First-principles data

crystal	symmetry	system	functional	remark	E_f [eV per atom]	expt.
MgTi₂B₆	No. 191	-	DFT (LDA)	-	-0.77	-
Cd₃HgS₄	No. 25	-	hybrid DFT (HSE06)	-	-0.61	-
Ta4Pd	I4/m	-	MACE-MPA-0 (machine-learned potential)	-	-0.08	-
Cd₈S₅Se₂Te	No. 156	-	DFT-PBEsol	-	-0.55	-
V₂Ir₃Zn	No. 123	-	DFT (r2SCAN)	-	-0.51	-
FeNi₂Ge	No. 225	-	RPA@PBEsol	doubtful: it includes the strain energy of another functional's geometry	-0.15	FeNi2Ge (alloy, Pm-3m): formation enthalpy -103.2 kJ/mol (high-temperature direct reaction calorimetry)
CaSn₂Bi₂	No. 194	-	MACE-MPA-0 (machine-learned potential)	-	-0.19	-
Hf₂SnS₅Se	No. 156	-	PET-OMAD-S+D3(BJ) (machine-learned potential)	-	-1.27	-
Ir₄CoAl₅	No. 123	-	DFT (r2SCAN)	doubtful: it includes the strain energy of another functional's geometry	-0.98	-
TiO₂ (titania)	No. 180	P3221 before optimization	DFT (r2SCAN)	-	-3.22	TiO2 (phase not stated): formation enthalpy -218 kcal/mol, or -3.151 eV/atom (298 K)
Y₂PdAg	No. 225	-	WC	-	-0.62	-
Mg₂BeZn₂Te₅	No. 119	-	PET-MAD-S 1.6 (machine-learned potential)	-	-0.74	-
Ag₃PtGa₃Ge₂	No. 189	-	DFT (r2SCAN)	-	0.04	-
Hg5Be2Te7	R-3m	-	BEEF-vdW	doubtful: it includes the strain energy of another functional's geometry	0.17	-
Cs₂Ba₂STe₂	No. 12	-	SCAN	doubtful: it includes the strain energy of another functional's geometry	-1.63	-
C12H24N2Te2	P-1	-	r2SCAN+D3(BJ)-ATM+SOC	-	-0.13	-